First-principles data

Task: estimate the PBEsol+D3 result for AuGaTe2 in I-42d, no. 122.
Answer: ΔHf -0.04 eV/atom

Q: What does PET-OMat-S (machine-learned potential) give for Au5In in C2/m, no. 12?
A: The bulk modulus is 115 GPa.

Q: What does LDA give for TiV2Mo in Fm-3m?
A: The frequency of the lowest Γ-point optical mode (negative values denote imaginary frequencies) is 175.2 cm⁻¹.

Q: What does EAM (force field) give for D022 TaNi3 in I4/mmm (-2.4% biaxial strain in the (100) plane)?
A: The energy difference ΔE with respect to the unstrained lattice is 11.01 meV atom⁻¹ and the average in-plane normal stress (+ tensile, − compressive) is -6.417 GPa.

Q: What does LDA give for Mg2Cd3S5 in Imm2 (+2% biaxial strain in the (100) plane, other dimensions held)?
A: The energy difference ΔE with respect to the unstrained lattice is 8.099 meV atom⁻¹ and the average in-plane normal stress (+ tensile, − compressive) is 2.652 GPa.

Q: What does PBEsol give for Rb2InBiI6 in R-3, no. 148?
A: The computed energy band gap is 0.72 eV.

Task: estimate the PET-OMAD-S (machine-learned potential) result for CaAl2Te4 in Cccm, no. 66 (remark: without LO-TO splitting).
Answer: maximum zone-center phonon frequency (no LO-TO splitting) 349 cm⁻¹

Task: estimate the M08-SO result for RaSrBr4 in R-3m (+2% biaxial strain in the (0001) plane).
Answer: computed energy band gap 6.29 eV

Q: What does r²SCAN give for SrNiSi in P4/nmm, no. 129 ((001)-plane biaxial strain: -1%)?
A: The (001) out-of-plane strain is 0.980 %.

Task: estimate the RPA@PBEsol result for Ti5Si in R32, no. 155 (remark: doubtful: it includes the strain energy of another functional's geometry).
Answer: ΔHf -0.26 eV/atom

Q: What does PET-MAD-S 1.6 (machine-learned potential) give for CsCdP in P4/nmm, no. 129?
A: The atomic volume is 29.7 A^3/atom.

Q: What does GFN1-xTB (tight binding) give for diamond cubic Sn (+2% (111) biaxial strain, out-of-plane dimension fixed)?
A: The energy difference ΔE with respect to the unstrained lattice is 11.46 meV atom⁻¹ and the average in-plane normal stress (+ tensile, − compressive) is 2.494 GPa.

Task: estimate the HSE06+D3 result for LaFBr2 in P63/mmc (remark: without LO-TO splitting).
Answer: maximum zone-center phonon frequency (no LO-TO splitting) 302 cm⁻¹

Task: estimate the r²SCAN result for Y3PdCd2 in P4/mmm, no. 123.
Answer: density of states N(E) averaged over approximately EF ± 0.2 eV 0.692 states/eV per atom

Task: estimate the EV93 result for Li2CaGeSe2S2 in Fmm2, no. 42.
Answer: ⟨ε∞⟩ 5.229 and n∞ (orientational average) 2.287

Task: estimate the MS-B86bl result for Cd2SnPbBi4 in I-4.
Answer: density of states N(E) averaged over approximately EF ± 0.4 eV 0.233 states/eV per atom and CdSnBi2–CdPbBi2 mixing energy (I-42d endmembers as reference) -0.351 meV atom⁻¹

Task: estimate the r²SCAN result for pyrite-type ZnO2 (-4.5% (001) biaxial strain, out-of-plane dimension fixed).
Answer: computed energy band gap 2.91 eV
In experiments on ZnO2 (Pa-3), the band gap is 4.6 eV (nanostructure, optical absorption).

Task: estimate the MACE-MPA-0+D3(BJ) (machine-learned potential) result for Se4O9 in R-3, no. 148 (-3% (0001) biaxial strain, out-of-plane dimension fixed).
Answer: frequency of the lowest Γ-point optical mode (negative values denote imaginary frequencies) 73.96 cm⁻¹

Task: estimate the r2SCAN+rVV10 result for cubic MnZrF6 ((001)-plane biaxial strain: +1%).
Answer: highest spin magnetic moment among all atomic sites 4.426 μB, energy difference ΔE with respect to the unstrained lattice 2.097 meV atom⁻¹ and average in-plane normal stress (+ tensile, − compressive) 1.875 GPa

Q: What does HSE06 give for Li3Nb3Fe2OsSn3 in Imm2?
A: The maximum zone-centre vibrational frequency of the computational cell is 481.1 cm⁻¹ and the LiNbFeSn–LiNbOsSn mixing energy (F-43m endmembers as reference) is 7.460 meV atom⁻¹.

Q: What does HSE06 give for Ga3PAsSb in Cm?
A: The computed energy band gap is 0.42 eV.

Q: What does r²SCAN give for Cu3Ni in P63/mmc, no. 194?
A: The resistivity ρ at 300 K is 3.5 micro-ohm cm.
When Cu0.75Ni0.25 (alloy, Fm-3m) is measured, the resistivity is 30.6 μΩ cm (polycrystal, 293 K, annealed, nominal composition).

Q: What does LDA give for KNaAl2Si2 in P4mm, no. 99?
A: The ΔHf is -0.12 eV/atom.

Task: estimate the RPA@r2SCAN result for AuAlS2 in P3m1, no. 156.
Answer: ΔHf -0.79 eV/atom

Task: estimate the MACE-MPA-0 (machine-learned potential) result for NaBeAs in P-6m2, no. 187.
Answer: bulk modulus 46 GPa

Task: estimate the rSCAN result for zinc-blende CdS in F-43m (-1.5% uniaxial strain along [111]).
Answer: computed energy band gap 1.31 eV
Experimentally, unstrained CdS (cubic, F-43m) has a band gap of 2.41 eV.

Task: estimate the PBEsol result for BaPdCdGa in R3m (-2% uniaxial strain along [0001]).
Answer: frequency of the lowest Γ-point optical mode (negative values denote imaginary frequencies) 67.39 cm⁻¹

Q: What does HSE06 give for LaY2InN in P4/mmm?
A: The computed energy band gap is 0.00 eV.

Task: estimate the MACE-MPA-0 (machine-learned potential) result for SrAl2O4 in P21, no. 4.
Answer: atomic volume 14.3 A^3/atom
In the lab, it shows a volume of 13.71 Å³/atom (diffraction).

Q: What does r²SCAN give for In2SSe2 in Cm, no. 8?
A: The volumetric mass density is 4.818 g cm⁻³, the average nearest-neighbour interatomic distance is 2.539 Å, the a is 13.59 Å, the b is 4.047 Å, the cell length c is 5.786 Å and the angle β between the conventional lattice vectors a and c is 114.6 °.

Q: What does MACE-MPA-0 (machine-learned potential) give for CaZnSi in P63/mmc, no. 194 (remark: without LO-TO splitting)?
A: The maximum zone-center phonon frequency (no LO-TO splitting) is 276 cm⁻¹.

Task: estimate the AM05 result for Ti3Nb2AlRu6 in C2/m.
Answer: density of states N(E) averaged over approximately EF ± 0.4 eV 0.496 states/eV per atom